SOGGA11 gives Li₄UO₅ (space group I4/m) a theoretical lowest direct band-gap energy E_dir of 2.202 eV.
r²SCAN gives Ca₅Pt₄ (space group C2/m) (under biaxial strain of +2.25% in the (001) plane) a volume per atom of 24 A^3/atom.
GGA-PBEsol gives In5As2Sb3 (space group Imm2) an E_f of -0.1 eV atom⁻¹.
MACE-MPA-0 (machine-learned potential) gives SrMg₅Pb₂O (space group Cm) (remark: without LO-TO splitting) a highest Γ-point phonon frequency of 298 1/cm.
r²SCAN predicts that HfAuGa (space group P6̄2m) has a theoretical energy band gap of 0.0 eV.
HSE gives Zr₂RhNiCu₂In₂ (space group P4̄m2) (remark: doubtful: it includes the strain energy of another functional's geometry) an E_f of -0.5 eV atom⁻¹.
r2SCAN+rVV10 predicts that Si₄H₈N₂S₂ (space group C2/c) ((100) plane strained biaxially by -3%, remaining dimensions unchanged) has a theoretical energy band gap of 3.4 eV.
GGA-PBEsol predicts that Mn₃Fe₂Co₂ (space group R3m) has a volume per atom of 10 A^3/atom.
MS-PBEl predicts that Sc4Ag2ZnAl (space group R-3m) (remark: doubtful: it includes the strain energy of another functional's geometry) has an E_f of -0.4 eV atom⁻¹.
SevenNet-l3i5 (machine-learned potential) predicts that NaNdO₂ (space group R3̄m) has a volume per atom of 16 A^3/atom.
SevenNet-l3i5 (machine-learned potential) gives MgMnMo₂O₈ (space group P2) (under biaxial strain of +1% in the (010) plane) a volume per atom of 12 A^3/atom.
HSE predicts that Pb6S5Se (space group C2/m) has a volume per atom of 27 A^3/atom.
r²SCAN gives potassium hexafluorotechnetate(IV) (space group P3̄m1) a density of 3.687 g/cm^3, an average nearest-neighbor distance ⟨d_NN⟩ of 2.121 Å, a unit-cell edge length a of 5.755 Å, a c-axis length of 4.555 Å and a mean distance d_avg of the 12 nearest atoms from the K site of 2.865 Å. Measurements on it find a = 5.807, c = 4.645 Å (K2GeF6 type).
r²SCAN gives Na₂InBiI₆ (space group R3) (under biaxial strain of -0.5% in the (0001) plane) a theoretical lowest direct band-gap energy E_dir of 1.791 eV.
HSE predicts that Mo2CrRuN4 (space group P-3m1) has a theoretical energy band gap of 0.0 eV.
GGA-PBEsol predicts that ordered Hg₀.₅Cd₀.₅S₀.₅Te₀.₅ (space group R3m) (remark: without LO-TO splitting) has a highest Γ-point phonon frequency of 269 1/cm.
r²SCAN gives IrCo5Al6 (space group Cmmm) a mean density of states in a window of roughly ±0.4 eV centred on E_F of 0.417 states/eV per atom, a Hill shear modulus of 132.1 GPa, a Young's modulus (Voigt–Reuss–Hill average) of 326.6 GPa, a polycrystalline Poisson's ratio ν (Hill average) of 0.236, a longitudinal acoustic velocity (polycrystalline average) of 7.053 km s⁻¹ and a transverse elastic wave velocity in the polycrystal of 4.146 km s⁻¹.
DD-RSH-CAM gives BaMgSn2O6 (space group R3) a theoretical lowest direct band-gap energy E_dir of 5.042 eV.
r²SCAN gives Sc2Bi2TeSe (space group P4mm) (-1% biaxial strain in the (100) plane) a theoretical energy band gap of 0.0 eV.
GGA-PBEsol gives YTiPd₆ (space group Pmm2) an E_f of -0.7 eV atom⁻¹.
vdW-DF-cx gives ordered Zn₀.₈Hg₀.₂Se₀.₂Te₀.₈ (space group P1) (under biaxial strain of +2.4% in the (001) plane) an orientationally averaged effective hole mass (harmonic average) of 0.135 m_e.
rSCAN gives Nb₂TiTa₂C₅ (space group R3m) (external pressure of 4 GPa) a theoretical energy band gap of 0.0 eV.
rev-vdW-DF2 gives cupric oxide (space group P3₂21) a volume per atom of 10 A^3/atom. Experiment gives CuO (C2/c) a volume of 10.13 Å³/atom (diffraction).
MACE-MPA-0+D3(BJ) (machine-learned potential) predicts that cadmoselite (cadmium selenide) (uniaxial strain ∥ [11̄00]: +1.2%) has a volume per atom of 29 A^3/atom. Experimentally, unstrained CdSe (P63mc) has a volume of 28.05 Å³/atom (diffraction).
PET-OMAD-S (machine-learned potential) predicts that ordered In₂.₅Ga₀.₅NAs₂ (space group Cm) (under biaxial strain of -3% in the (010) plane) has a volume per atom of 22 A^3/atom.
AK13 predicts that silver bismuth sulfide (space group R3̄m) has a theoretical lowest direct band-gap energy E_dir of 2.057 eV.
GGA-PBEsol predicts that CoIrPt₄Al₈ (space group C2/m) (under biaxial strain of -2.4% in the (010) plane) has a theoretical energy band gap of 0.0 eV.
GGA-PBEsol predicts that K2SnAs2 (space group Ibam) has a theoretical energy band gap of 0.9 eV.
r2SCAN+D3(BJ) predicts that Sn₂VReS₈ (space group Imm2) has an E_f of -0.5 eV atom⁻¹.
GGA-PBEsol predicts that ordered In₀.₈Al₀.₂P₀.₈Sb₀.₂ (space group Imm2) (under biaxial strain of +3% in the (001) plane) (remark: doubtful) has an absorption index k at 589 nm of 0.973.
HSE06+D3(BJ) gives selenium (space group C222₁) (uniaxial ε_[100] = +1%, ε_⊥ = 0) a theoretical lowest direct band-gap energy E_dir of 2.086 eV. Measurements on unstrained Se (P3221) find a smallest direct gap of 1.95 eV (at an unstated temperature).
HSE predicts that Bi₂SeO₆ (space group Cmce) (at the lattice parameters of Bi₂TeO₆) has a theoretical lowest direct band-gap energy E_dir of 1.922 eV and a 50th-percentile optical transition energy of 7.480 eV.